Calculated properties

FePtCo6 (P4/mmm, no. 123) was studied in DFT (PBEsol), where its unit cell dimension a equals 3.548 angstrom, its cell parameter along the c axis equals 7.094 angstrom, its crystal density equals 11.24 g/cm³, its mean nearest-neighbor separation equals 2.477 angstrom, its d_min(Co–first shell) equals 2.466 angstrom and its maximum first-shell Co–neighbour separation r_max equals 2.551 angstrom.
Sn4SiGeN8 (Pm, no. 6) was studied in DFT (r2SCAN), where its unit cell dimension a equals 8.494 angstrom, its lattice parameter b equals 3.273 angstrom, its cell parameter along the c axis equals 8.536 angstrom, its crystal density equals 5.508 g/cm³, its mean nearest-neighbor separation equals 1.891 angstrom and its angle β between the conventional lattice vectors a and c equals 119.1 deg.
InGaAlAs3 (P3m1, no. 156) (-1.5% biaxial strain parallel to (0001)) was studied in DFT (PBE), where its unit cell dimension a equals 4.092 angstrom, its cell parameter along the c axis equals 20.70 angstrom, its crystal density equals 4.828 g/cm³, its mean nearest-neighbor separation equals 2.510 angstrom, its d_min(As–first shell) equals 2.492 angstrom and its maximum first-shell As–neighbour separation r_max equals 2.666 angstrom.
As measured, HfO2 (Pbca) has a = 5.06, b = 10.017, c = 5.228 Å (diffraction, on the paper's own axes). As measured, unstrained HfO2 (phase not stated) has a density of 10.2 g/cm³. Within DFT (PBE), HfO2 (Pbca, no. 61) (+1.6% biaxial strain parallel to (001)) is found to have a unit cell dimension a of 5.256 angstrom, a lattice parameter b of 5.402 angstrom, a cell parameter along the c axis of 10.07 angstrom, a crystal density of 9.777 g/cm³, a mean nearest-neighbor separation of 2.105 angstrom and a d_min(Hf–first shell) of 2.060 angstrom.
CdHgSeTe (P3m1) was studied in DFT (PBE), where its unit cell dimension a equals 4.548 angstrom, its cell parameter along the c axis equals 7.451 angstrom, its crystal density equals 6.464 g/cm³ and its mean nearest-neighbor separation equals 2.754 angstrom.
When YAl2 (Fd-3m) is measured, a = 7.86 Å (MgCu2 type (C15)) and the density is 3.933 g/cm³ (X-ray density). cubic Laves phase YAl2 was studied in DFT (PBE), where its unit cell dimension a equals 7.874 angstrom, its crystal density equals 3.888 g/cm³ and its mean nearest-neighbor separation equals 2.944 angstrom.
Within PBE+U, Gd5Ga2As (Amm2) is found to have a unit cell dimension a of 6.462 angstrom, a lattice parameter b of 15.15 angstrom and a cell parameter along the c axis of 8.726 angstrom.
Within DFT (PBEsol), AlGaP2 (P-4m2, no. 115) is found to have a unit cell dimension a of 3.859 angstrom, a cell parameter along the c axis of 16.34 angstrom, a crystal density of 3.247 g/cm³, a mean nearest-neighbor separation of 2.361 angstrom, a d_min(P–first shell) of 2.357 angstrom and a maximum first-shell P–neighbour separation r_max of 2.367 angstrom.
Within PBE+U, MnNiSiO4 (Pnma, no. 62) is found to have a unit cell dimension a of 10.32 angstrom, a lattice parameter b of 6.133 angstrom and a cell parameter along the c axis of 4.922 angstrom.
Within DFT (r2SCAN), Hf2ZrNbN4 (Cmmm, no. 65) (uniaxially strained by -3% along [001]) is found to have a unit cell dimension a of 6.470 angstrom, a lattice parameter b of 9.057 angstrom, a cell parameter along the c axis of 3.095 angstrom, a crystal density of 10.93 g/cm³, a mean nearest-neighbor separation of 2.239 angstrom and a d_min(N–first shell) of 2.239 angstrom.
Within PBE+D3(BJ), TaAsCl (R3m, no. 160) is found to have a unit cell dimension a of 3.080 angstrom, a cell parameter along the c axis of 42.23 angstrom, a crystal density of 8.365 g/cm³, a mean nearest-neighbor separation of 2.617 angstrom, a d_min(Cl–first shell) of 2.529 angstrom and a maximum first-shell Cl–neighbour separation r_max of 2.530 angstrom.
Within r2SCAN+D3(BJ), In3GaSe2S2 (R3m) (+0.8% biaxial strain in the (0001) plane) is found to have a unit cell dimension a of 3.900 angstrom, a cell parameter along the c axis of 48.96 angstrom, a crystal density of 4.915 g/cm³, a mean nearest-neighbor separation of 2.548 angstrom, a d_min(Ga–first shell) of 2.435 angstrom and a maximum first-shell Ga–neighbour separation r_max of 2.622 angstrom.
Within PBE+U, FeNi2As2O9 (P1) is found to have a unit cell dimension a of 7.957 angstrom, a lattice parameter b of 8.008 angstrom and a cell parameter along the c axis of 8.028 angstrom.
Measurements on Sb2Se3 (R-3m) find a = 4.02 Å (film, 15 nm, RHEED). Measurements on Sb2Se3 (orthorhombic, Pnma) find a density of 5.81 g/cm³ (298 K). Within PBE+D3(BJ), rhombohedral Sb2Se3 (R-3m) is found to have a unit cell dimension a of 4.025 angstrom, a cell parameter along the c axis of 27.98 angstrom, a crystal density of 6.097 g/cm³ and a mean nearest-neighbor separation of 2.836 angstrom.
TaNbP2 (Imm2, no. 44) (uniaxially strained by -1% along [010]) was studied in DFT (PBEsol), where its unit cell dimension a equals 3.318 angstrom, its lattice parameter b equals 3.288 angstrom, its cell parameter along the c axis equals 11.33 angstrom, its crystal density equals 9.025 g/cm³, its mean nearest-neighbor separation equals 2.512 angstrom and its d_min(P–first shell) equals 2.509 angstrom.
GaAlSb2 (Cm, no. 8) (uniaxially strained by +3% along [010]) was studied in DFT (r2SCAN), where its unit cell dimension a equals 14.40 angstrom, its lattice parameter b equals 4.491 angstrom, its cell parameter along the c axis equals 12.14 angstrom, its crystal density equals 4.761 g/cm³, its mean nearest-neighbor separation equals 2.665 angstrom and its d_min(Ga–first shell) equals 2.660 angstrom.
TiWC (P3m1, no. 156) was studied in DFT (PBEsol), where its unit cell dimension a equals 2.982 angstrom, its cell parameter along the c axis equals 4.791 angstrom, its crystal density equals 10.97 g/cm³ and its mean nearest-neighbor separation equals 2.103 angstrom.
TiVO4 (Cmmm, no. 65) (-2.4% biaxial strain parallel to (100)) was studied in DFT (PBEsol), where its unit cell dimension a equals 6.498 angstrom, its lattice parameter b equals 6.346 angstrom, its cell parameter along the c axis equals 2.808 angstrom, its crystal density equals 4.670 g/cm³, its mean nearest-neighbor separation equals 1.896 angstrom and its d_min(V–first shell) equals 1.872 angstrom.
In the lab, unstrained SiO2 (P3221) shows a = 4.912, c = 5.404 Å (diffraction). In the lab, unstrained SiO2 (α-quartz (low quartz), P3121) shows a density of 2.65 g/cm³. α-quartz SiO2 (P3221) (+2.4% uniaxial strain along [0001]) was studied in DFT (PBEsol), where its unit cell dimension a equals 4.955 angstrom, its cell parameter along the c axis equals 5.584 angstrom, its crystal density equals 2.521 g/cm³, its mean nearest-neighbor separation equals 1.621 angstrom, its d_min(Si–first shell) equals 1.621 angstrom and its maximum first-shell Si–neighbour separation r_max equals 1.625 angstrom.
EuGeN2 (P3m1) (+2% biaxial strain in the (0001) plane) was studied in DFT (PBEsol), where its unit cell dimension a equals 3.542 angstrom, its cell parameter along the c axis equals 5.754 angstrom, its crystal density equals 6.708 g/cm³, its mean nearest-neighbor separation equals 1.997 angstrom, its d_min(Eu–first shell) equals 2.260 angstrom and its maximum first-shell Eu–neighbour separation r_max equals 2.470 angstrom.
Hf2Zr3C5 (R-3m, no. 166) (uniaxially strained by -0.5% along [1-100]) was studied in DFT (PBEsol), where its unit cell dimension a equals 3.273 angstrom, its cell parameter along the c axis equals 40.27 angstrom, its crystal density equals 9.182 g/cm³, its mean nearest-neighbor separation equals 2.312 angstrom, its d_min(C–first shell) equals 2.303 angstrom and its maximum first-shell C–neighbour separation r_max equals 2.332 angstrom.
ReTaAs3 (Cm, no. 8) (+1% biaxial strain parallel to (100)) was studied in DFT (PBEsol), where its unit cell dimension a equals 13.36 angstrom, its lattice parameter b equals 3.311 angstrom, its cell parameter along the c axis equals 9.695 angstrom, its crystal density equals 11.19 g/cm³, its mean nearest-neighbor separation equals 2.532 angstrom and its d_min(Ta–first shell) equals 2.539 angstrom.
Within DFT (PBEsol), Ni3Sb2PBr (C2) (+2.25% uniaxial strain along [100]) is found to have a unit cell dimension a of 11.32 angstrom, a lattice parameter b of 7.756 angstrom, a cell parameter along the c axis of 7.901 angstrom, a crystal density of 7.284 g/cm³, a mean nearest-neighbor separation of 2.321 angstrom and a d_min(Br–first shell) of 2.343 angstrom.
Within DFT (LDA), Mo2TaNbO8 (Cmm2, no. 35) is found to have a unit cell dimension a of 6.874 angstrom, a lattice parameter b of 6.888 angstrom, a cell parameter along the c axis of 5.624 angstrom, a crystal density of 7.405 g/cm³, a mean nearest-neighbor separation of 1.975 angstrom and a d_min(O–first shell) of 1.925 angstrom.